First-principles data

crystal	symmetry	system	theory	remark	result	observed
beta-brass (CuZn)	-	ε_biax = -2% in the (111) plane	PBE	-	density of states within about 0.2 eV of the Fermi energy 0.238 states/eV per atom; mean carrier speed at the Fermi energy 13.07 10⁵ m/s	-
half-Heusler titanium nickel stannide	-	-	PBE	-	calculated band gap 0.45 eV	-
tripotassium antimonide	P6_3/mmc	-	GLLB-SC	doubtful	directional harmonic mean hole mass ⟨1/mh*⟩⁻¹ 2.095 m₀	-
Ta2MoN3	P-6m2	-	r2SCAN	-	density of states within about 0.2 eV of the Fermi energy 0.373 states/eV per atom	-
Ti2Ag	I4/mmm	+3% biaxial strain in the (001) plane, other dimensions held	PBEsol	-	density of states within about 0.2 eV of the Fermi energy 0.648 states/eV per atom; mean carrier speed at the Fermi energy 3.393 10⁵ m/s; unscreened plasma energy averaged over polarisation directions 3.734 eV; basal-plane Drude plasma energy ħω_p 3.426 eV; intraband plasma frequency ωp (E ∥ c) 4.282 eV; (ρλ)_avg over directions 15.07 10⁻¹⁶ Ω m²	-
hcp elemental magnesium	P6_3/mmc	-	PBEsol	-	ΘD (elastic) 387.0 K	Debye temperature 400 K (calorimetric, low-temperature limit)
TiTaMoAl5	P4/mmm	-	r2SCAN+SOC	-	heat of formation -0.29 eV per atom	-
rock-salt zirconium(IV) carbide	Fm-3m	-	SCAN	-	volume per atom 13.0 Å³ per atom	volume 12.98 Å³/atom (298 K, diffraction)